Crystal	Space group	Case	Theory	Result	experiment
orthorhombic SnCoCu₂S₄	Fmm2	-	DFT (PBEsol)	lattice parameter a 7.525 Å; lattice parameter b 7.559 Å; c lattice constant 10.48 Å; density 4.827 g/cm3; mean nearest-neighbor separation 2.251 Å	SnCoCu2S4 (tetragonal, I-42m): density = 4.577 g/cm³ (calculated from lattice parameters, X-ray)
tetragonal GaIn₅P₂As₄	P4mm	at 3 GPa	r2SCAN meta-GGA	lattice parameter a 3.904 Å; c lattice constant 16.48 Å; density 6.649 g/cm3; mean nearest-neighbor separation 2.677 Å; smallest first-neighbour distance of phosphorus 2.646 Å; distance from P to its farthest first-shell neighbor 2.760 Å	-
orthorhombic Ta₃Hf₃Si₄	Amm2	-1% uniaxial strain along [100]	r2SCAN meta-GGA	lattice parameter a 3.605 Å; lattice parameter b 9.618 Å; c lattice constant 9.566 Å; density 11.92 g/cm3; mean nearest-neighbor separation 2.550 Å; smallest first-neighbour distance of tantalum 2.608 Å	-
cubic VLuF₆	Fm-3m	-	r2SCAN meta-GGA	lattice parameter a 8.138 Å; density 4.189 g/cm3; mean nearest-neighbor separation 1.960 Å	-
triclinic Au₃AgO₄	P-1	P-1 order with 43% unlike pairs	r2SCAN meta-GGA	lattice parameter a 6.919 Å; lattice parameter b 6.766 Å; c lattice constant 6.660 Å; density 10.20 g/cm3; mean nearest-neighbor separation 2.013 Å	-
orthorhombic Sc₃Mg₅	Cmmm	-	DFT (PBEsol)	lattice parameter a 7.291 Å; lattice parameter b 9.967 Å; c lattice constant 4.951 Å; density 2.366 g/cm3; mean nearest-neighbor separation 3.068 Å	-
S	P21/c	-1% biaxial strain in the (010) plane	r²SCAN+D3(BJ)	lattice parameter a 9.621 Å; lattice parameter b 7.778 Å; c lattice constant 9.225 Å; density 2.211 g/cm3; mean nearest-neighbor separation 2.002 Å; smallest first-neighbour distance of sulfur 1.975 Å	S (P21/c): a = 9.68, b = 7.641, c = 9.409 Å (163 K, X-ray structure analysis, on the paper's own axes); unstrained S (monoclinic, P21/c): density = 2 g/cm³ (298 K)
Sn3Pt2Se10	P-3m1	+1% biaxial strain in the (0001) plane	r²SCAN+D3(BJ)	lattice parameter a 3.823 Å; c lattice constant 28.65 Å; density 7.033 g/cm3; mean nearest-neighbor separation 2.641 Å; smallest first-neighbour distance of tin 2.710 Å; distance from Sn to its farthest first-shell neighbor 2.717 Å	-
monoclinic Pt₅Fe	C2/m	-	DFT (PBEsol)	lattice parameter a 12.00 Å; lattice parameter b 2.736 Å; c lattice constant 5.478 Å; density 19.59 g/cm3; mean nearest-neighbor separation 2.691 Å; angle between the a and c axes of the conventional cell 103.4 degrees	-
hexagonal Nb₄B₂SnSe	P-6m2	-	r2SCAN meta-GGA	lattice parameter a 3.373 Å; c lattice constant 12.86 Å; density 7.743 g/cm3; mean nearest-neighbor separation 2.407 Å	-
Ag7Cu2Sn3	P3m1	-	DFT (PBEsol)	lattice parameter a 3.011 Å; c lattice constant 27.48 Å; density 9.527 g/cm3; mean nearest-neighbor separation 2.787 Å	-
tetragonal Al₂In₂NAs₃	P-4m2	-	r2SCAN meta-GGA	lattice parameter a 3.976 Å; c lattice constant 11.16 Å; density 4.919 g/cm3; mean nearest-neighbor separation 2.371 Å	-
Mn2RuGa	P4/mmm	at 2 GPa	r2SCAN meta-GGA	lattice parameter a 3.678 Å; c lattice constant 4.013 Å; density 8.587 g/cm3; mean nearest-neighbor separation 2.601 Å; smallest first-neighbour distance of gallium 2.601 Å; distance from Ga to its farthest first-shell neighbor 2.722 Å	-
wolframite-type MgWO4	P2/c	-	HSE06 hybrid DFT	lattice parameter a 4.690 Å; lattice parameter b 5.684 Å; c lattice constant 4.928 Å; density 6.882 g/cm3; mean nearest-neighbor separation 1.872 Å; angle between the a and c axes of the conventional cell 90.69 degrees	a = 4.686, b = 5.674, c = 4.927 Å (powder XRD, on the paper's own axes), density = 6841 kg/m³
triclinic GaAl₅N₅As	P1	-	HSE06 hybrid DFT	lattice parameter a 4.609 Å; lattice parameter b 5.592 Å; c lattice constant 6.503 Å; density 3.990 g/cm3; mean nearest-neighbor separation 1.942 Å; smallest first-neighbour distance of nitrogen 1.889 Å	-
tetragonal Pt₇VGe₂	I4/mmm	-	DFT (PBEsol)	lattice parameter a 3.896 Å; c lattice constant 20.67 Å; density 16.53 g/cm3; mean nearest-neighbor separation 2.577 Å	-